Computed values

MnLi2Br4 (I-4) was studied in r²SCAN+U, averaged at 300 K, where its direction-averaged hole mass equals 2.29 m₀.
Within DFT (r2SCAN), B2 ZrCo (Pm-3m) is found to have a volumetric mass density of 7.54 g cm⁻³, an atomisation energy per atom of 5.53 eV atom⁻¹ and a density of states at the Fermi energy of 0.52 per eV per atom. Measurements on it find a density of 7.7 g/cm³.
Within r²SCAN+rVV10, LaLiTe2 (R-3m) is found to have a net spin moment of 0.00 μB per atom.
Within DFT (r2SCAN), FeCaLiSb2 (P21/c) is found to have a net spin moment of 0.00 μB per atom.
InBiLi2S4 (C2/c) was studied in DFT (r2SCAN), where its volumetric mass density equals 4.76 g cm⁻³ and its atomisation energy per atom equals 3.41 eV atom⁻¹.
Within r²SCAN+rVV10, MgCs2H4 (I4/mmm) is found to have a net spin moment of 0.00 μB per atom.
Y3SrAs3 (P4/mmm) was studied in r²SCAN+rVV10, where its ΔHf equals -1.52 eV atom⁻¹.
Bi2TlAu3 (P-6m2) was studied in DFT (r2SCAN), where its volumetric mass density equals 12.89 g cm⁻³, its formation energy with respect to competing phases equals 28 meV atom⁻¹, its atomisation energy per atom equals 2.82 eV atom⁻¹ and its density of states at the Fermi energy equals 0.37 per eV per atom.
Zr5Sb4 (P63/mcm) was studied in r²SCAN+rVV10, where its current spin polarization (I_maj − I_min)/(I_maj + I_min) equals 0.0 %, its rms electron velocity at the Fermi level equals 3.20 10⁵ m/s, its smallest principal plasma frequency equals 2.50 eV, its ρ0λ equals 19.5 10⁻¹⁶ Ω m², its best-axis ρλ product equals 13.0 10⁻¹⁶ Ω m² and its resistivity times electron mean free path along the axis where the product is largest equals 26.0 10⁻¹⁶ Ω m².
BaCu2SnSe4 (CBTSe) (Ama2) was studied in the Wannier-Mott model (on r²SCAN's masses and permittivity), where its Wannier-Mott exciton radius equals 32.1 Å and its exciton binding energy in the hydrogenic Wannier model equals 0.026 eV.
Cd2RbSbBr2 (P-4m2) was studied in r²SCAN+rVV10 (remark: or more), where its hole effective mass in the heaviest direction equals 50 m₀.
Ga5InHg2Ac2 (P-4m2) was studied in DFT-PBEsol, where its ΔHf equals -0.48 eV atom⁻¹.
MnLiSb (P63mc) was studied in r²SCAN+rVV10, where its ΔHf equals -0.40 eV atom⁻¹.
Within DFT (r2SCAN), NbTa2N5 (Cmcm) is found to have an indirect-exciton binding energy Eb with phonon screening included of 0.0019 eV, a ground-state exciton binding energy including lattice screening of 0.0019 eV, a radius of the lowest-energy exciton including ionic screening of 73.3 Å, a relative decrease in lowest-exciton binding energy from ionic screening of 95 % and an energy below which phonons contribute 90% of the ionic screening of 112 meV.
Within r²SCAN+rVV10, Sn2AgF5 (I4/mmm) is found to have a volumetric mass density of 5.79 g cm⁻³, a formation energy with respect to competing phases of 127 meV atom⁻¹ and an atomisation energy per atom of 3.95 eV atom⁻¹.
Pd7Ti (Fm-3m) was studied in DFT (r2SCAN), where its α_sol (flat surface) equals 31 %, its quasi-static Q_LSPR (−ε1/ε2) at 633 nm equals 0.48, its spectral reflectance at 633 nm equals 63 %, its visible light transmittance of a film 10 nm thick equals 23 %, its reflectance contrast between polarisations at 633 nm equals 0 points and its Ep,mid/Ep,max of the three principal plasma energies equals 1.
Ta2Te3 (C2/m) was studied in r²SCAN, from the Fermi surface, where its directionally averaged Drude plasma energy equals 1.72 eV.
Within DFT-PBE, V2BeO6 (C222) is found to have an electronic dielectric constant of 4.57, a lowest optical phonon frequency ω_opt(Γ) of 36 cm-1, a highest Γ-point phonon frequency including LO–TO splitting of 1042 cm-1 and a combined spectral width of the hyperbolic regions of 577 cm-1.
Within hybrid DFT (HSE06), AsTeI (P21/m) is found to have a computed minimum direct band gap of 1.34 eV.
Within r²SCAN+rVV10, Be2Pt2IrNd (Cccm) is found to have a volumetric mass density of 13.77 g cm⁻³, a formation energy with respect to competing phases of 6 meV atom⁻¹ and a density of states at the Fermi energy of 0.34 per eV per atom.
Mo2Hg2O7 (P-1) was studied in an independent-particle absorption spectrum (r²SCAN, shifted to HSE06's gap), where its birefringence at 589 nm equals 0.359, its refractive index n (λ = 589 nm) equals 2.31 and its computed optical absorption edge minus bandgap equals 0.21 eV.
CaNb2O6 (calcium metaniobate) (P-3) was studied in hybrid DFT (HSE06), where its V/N equals 13.3 Å^3/atom. As measured, CaNb2O6 (Pbcn) has a volume of 12.41 Å³/atom (diffraction).
Within BEEF-vdW, SnCdPt (F-43m) is found to have a V/N of 23.0 Å^3/atom.
Within DFT (r2SCAN), HfAs (P63/mmc) is found to have a volumetric mass density of 10.42 g cm⁻³, a formation energy with respect to competing phases of 36 meV atom⁻¹, an atomisation energy per atom of 5.73 eV atom⁻¹ and a density of states at the Fermi energy of 0.46 per eV per atom.
Na3LuTiO5 (C2/m) was studied in hybrid DFT (HSE06), where its computed minimum direct band gap equals 4.64 eV, its volumetric mass density equals 5.20 g cm⁻³ and its formation energy with respect to competing phases equals 44 meV atom⁻¹.
Within the Bethe-Salpeter equation (on r²SCAN's bands, from HSE06's gap), ZrInKBr6 (R3) (gap: HSE06) is found to have a first optically allowed excitonic transition energy (using the HSE06 bandgap) of 2.42 eV.
Within DFT (r2SCAN), Ti6Cd6TeO20 (P1) is found to have a ΔHf of -2.35 eV atom⁻¹.
Within r²SCAN+rVV10, Pd2Sr2GeP (P-6m2) is found to have a V/N of 23.0 Å^3/atom.
Within DFT-PBEsol, AlKSi (P4/nmm) is found to have a square-wire resistivity ρ (w = 8 nm, T = 300 K) of 72.5 μΩ-cm.
RhSbAs (P21/c) was studied in r²SCAN+rVV10, where its V/N equals 19.5 Å^3/atom.
BaH5B (F-43m) was studied in r²SCAN+rVV10, where its B0 equals 31 GPa.
AgYCaS3 (R3m) was studied in hybrid DFT (HSE06), where its computed minimum direct band gap equals 2.19 eV.